First-principles data

YB6 [Pm-3m, #221] | DFT (PBEsol) | density of states within about 0.4 eV of the Fermi level: 0.120 states/eV per atom
ordered PbSe0.25Te0.75 [P4/mmm, #123], antimony-on-tellurium substitution (Sb_{Te}) (site 2 of 2), 8.33% Sb substitution | r2SCAN meta-GGA (remark: doubtful: the moment doesn't fit the electron count, so bands are partly filled on this k-mesh) | net spin moment of the cell: 0.681 μB | largest spin moment on one atom: 0.116 μB
W6Mo(110) surface [C2/m, #12], 8.6 Å thin film | revPBE | theoretical band gap: 0.0 eV
WMoTe4 [C2/m], sheet, 3 layers | GLLB-SC (remark: doubtful) | mean electron mass: 0.49 m_e
Pb2SnTiO6 [Pm, #6], neutral vacant oxygen site (Va_{O}) (next to 2 Sn), calculated in a cell of 30 atoms | HSEsol | theoretical widest gap near the Fermi level: 1.975 eV | theoretical gap between filled and empty levels: 1.975 eV
TiSiN2O [Cc, #9], chlorine-on-oxygen substitution (Cl_{O}), 25% Cl substitution | HSE03 | theoretical widest gap near the Fermi level: 2.231 eV | theoretical gap between filled and empty levels: 1.145 eV | net spin moment of the cell: 1 μB | largest spin moment on one atom: 0.626 μB
PdNi4 [R-3m, #166] | MEAM (force field) | shear modulus (Hill average): 78.53 GPa | Young's modulus (Hill average): 206.7 GPa | elastic constant C11: 320.6 GPa | elastic constant C12: 137.6 GPa | elastic constant C13: 111.9 GPa | elastic constant C33: 323.0 GPa
B2NP(11-20) surface [R3m, #160], 7.2 Å thin film | optB88-vdW | electron affinity: 5.0 eV
HfZrSi2O8 [I-4m2, #119], germanium-on-silicon substitution (Ge_{Si}) (site 2 of 2), site fraction 1/8 | r2SCAN meta-GGA | substitution energy: 4.0 eV
wurtzite CuCl [P63mc, #186] | MACE-MPA-0 (machine-learned potential) | volume: 20 Å³/atom; vs observed: volume 21.25 Å³/atom (diffraction)
In2SbBi(010) surface [P21/m, #11], 9.7 Å thin film | DFT-LDA (remark: doubtful: it includes the strain energy of another functional's geometry) | surface energy: 0.6 J/m2
CaAg2P2 [I4/mmm, #139] | DFT (PBE) | lattice constant a: 4.189 Å | lattice constant c: 11.05 Å | density: 5.441 g/cm³ | mean distance to the nearest neighbour: 2.606 Å | shortest distance between two atoms: 2.276 Å
MoPt2Si3 [Pmc21, #26], neutral boron in an interstitial position (B_{i}), calculated in a cell of 24 atoms | DFT (PBEsol) | largest shift of a host atom: 0.401 Å
Hf4CN3 [Pm-3m, #221] | DFT (PBE) | bulk modulus: 258 GPa
ordered SnS1.5Se0.5 [P3m1, #156], nitrogen-on-sulfur substitution (N_{S}) (site 1 of 3), site fraction 1/12 | PBE+D3(BJ) | net spin moment of the cell: 0.989 μB | largest spin moment on one atom: 0.489 μB
InTe [P63/mmc, #194], atomically thin sheet, 2-layer slab | HSE06@PBE | ionization energy: 5.3 eV
CsCNS [Pnma], (100) surface, 11.9 Å film | DFT (PBEsol) | ionization energy: 5.6 eV
CrFe2(10-10) surface [P-3m1, #164], 3.4 Å thin film | DFT (PBEsol) (remark: doubtful) | density of states within about 0.2 eV of the Fermi level: 1.397 states/eV per atom | spin polarisation near the Fermi level: 7.69 % | largest spin moment on one atom: 2.280 μB
YSc5In2N8 [R3m, #160] | r2SCAN meta-GGA | lattice constant a: 3.258 Å | lattice constant c: 63.12 Å
Si2CGe [P3m1], As substituting for Ge (site 2 of 3), 1 in 9 | PET-OMAD-S (machine-learned potential) | substitution energy: -0.1 eV
InGa2P3 [Cm, #8], zinc-on-gallium substitution (Zn_{Ga}) (site 1 of 4), 25% Zn substitution | LAK | theoretical widest gap near the Fermi level: 1.779 eV | theoretical gap between filled and empty levels: 0.000 eV
L11 NiCu [R-3m], (10-10) surface, 5.0 Å film | DFT (PBEsol) (remark: doubtful) | spin polarisation near the Fermi level: -28.43 %
BaPbNb2O6 [Fm-3m, #225], neutral hydrogen in an interstitial position (H_{i}), calculated in a cell of 30 atoms | DFT (PBEsol) | density of states within about 0.4 eV of the Fermi level: 0.263 states/eV per atom
TiS3 [P21/m, #11], atomically thin sheet, 2-layer slab | HSEsol | electron affinity: 4.8 eV
AuI [P42/ncm], sheet, 3 layers | DFT-LDA | theoretical band gap: 1.3 eV
BaSrTi2O6 [Fm-3m, #225] | r2SCAN meta-GGA | volume: 12 Å³/atom
Al2SbAs [P-4m2], Se substituting for As, 1 in 8 | AM05 (remark: doubtful: it includes the strain energy of another functional's geometry) | substitution energy: 0.4 eV
Te [C2, #5], substitutional antimony (Sb_{Te}) (site 2 of 2), +1.5% (11-20) epitaxial strain, dopant fraction 1/24 | DFT-LDA | substitution energy: 0.1 eV
pyrite-type SiP2 [Pa-3], (001) surface, 11.4 Å film | DFT (PBEsol) | work function: 5.0 eV
ordered InAs0.75P0.25 [P-43m, #215], neutral arsenic on the indium site (As_{In}), 32-atom supercell, referenced to the pure elements | DFT (PBEsol) (remark: doubtful: it includes the strain energy of another functional's geometry) | defect formation energy: 1.6 eV
3R-CuInO2(10-10) surface, 3.8 Å thin film | PET-OMat-S+D3(BJ) (machine-learned potential) | surface energy: 1.4 J/m2
NbAsP(100) surface [C2/m, #12], 12.1 Å thin film | DFT-LDA | work function: 4.7 eV